Simulation summary

EAM (force field) gives Zr2Ta2FeCo (P422) (2 + 2 superlattice) (remark: doubtful: it relaxed to a cell whose proportions differ from the given one's by over 8%) a bulk modulus of 149 GPa.
DFT-PBEsol predicts that monoclinic PdAuSn8 (P2/c) (superlattice, 2/2 stacking) has a volume of 24.2 Å³ per atom.
r2SCANh predicts that In2SeS (Pmn21) (2 + 2 superlattice) has an onset of strong absorption (10 per μm) of 2.561 eV, a reflectance at 589 nm of 29.14 %, a refractive index at 589 nm of 3.346, an extinction coefficient at 589 nm of 0.012, a refractive index at 193 nm of 1.750 and an extinction coefficient at 193 nm of 2.049.
AM05 gives Li2LaYCu4P4 (P-3m1) (1 + 1 superlattice) a volume of 15.0 Å³ per atom.
DFT (r2SCAN) predicts that orthorhombic Cr4CoNiB4 (Pmmn) (superlattice, 2/2 stacking) has a density of 7.089 g/cm³, a mean distance to the nearest neighbour of 1.965 Å, a lattice constant a of 3.019 Å, a lattice constant b of 6.584 Å, a lattice constant c of 8.693 Å and a mean distance from Co to its 4 nearest neighbours of 1.988 Å.
SevenNet-l3i5 (machine-learned potential) gives TaNb2In (P2/m) (1 + 1 superlattice) a bulk modulus of 157 GPa.
DFT (r2SCAN) gives orthorhombic ordered MoAs0.5P0.5 (Pmm2) (superlattice, 3/3 stacking) a density of 8.079 g/cm³, a mean distance to the nearest neighbour of 2.489 Å, a lattice constant a of 3.248 Å, a lattice constant b of 3.293 Å, a lattice constant c of 17.17 Å and a mean distance from P to its 6 nearest neighbours of 2.474 Å.
MACE-MPA-0 (machine-learned potential) predicts that orthorhombic Ti2AgAu (Pmm2) (superlattice, 1/1 stacking) has a shear modulus (Hill average) of 34.39 GPa, a Young's modulus (Hill average) of 94.28 GPa, a highest zone-centre vibration of the computed cell of 200.1 cm⁻¹, a Poisson's ratio (Hill average) of 0.371, a longitudinal speed of sound in a polycrystal of 4.143 km/s and a transverse speed of sound in a polycrystal of 1.879 km/s.
DFT (LDA) gives tetragonal TiCo3 (I4/mmm) a net moment of 0.07 μB per atom.
DFT-PBEsol predicts that Ta2Zr2In2AlGa (P4mm) (1 + 1 superlattice) has a volume of 18.6 Å³ per atom.
hybrid DFT (HSE06) gives full-Heusler Co2FeAl (remark: doubtful: it includes the strain energy of another functional's geometry) an energy of formation of -0.46 eV per atom. In the lab, Co2FeAl (alloy, Pm-3m) shows a formation enthalpy of -90 kJ/mol (298 K, high-temperature direct synthesis calorimetry).
DFT-PBEsol gives monoclinic TaCuNiPd (P21/m) (superlattice, 1/1 stacking) an energy of formation of -0.24 eV per atom.
MACE-MPA-0 (machine-learned potential) gives cubic MnCr (Pm-3m) (superlattice, 1/1 stacking) a volume of 11.7 Å³ per atom.
PBEsol+DMFT gives hexagonal Zr6FeSe2 (P-62m) a largest lasting moment of a d shell in the paramagnet of 0.286 μB, a largest instantaneous moment of a d shell of 1.781 μB and a mass enhancement of the quasiparticles of 1.083.
PBEsol+DMFT predicts that A15 V3Au (Pm-3n) has a largest lasting moment of a d shell in the paramagnet of 0.506 μB, a largest instantaneous moment of a d shell of 1.977 μB and a mass enhancement of the quasiparticles of 1.501.
DFT-PBEsol gives triclinic BaSr2TeSeS (P1) (superlattice, 1/1 stacking) a hole mass (harmonic mean over directions) of 0.465 m_e.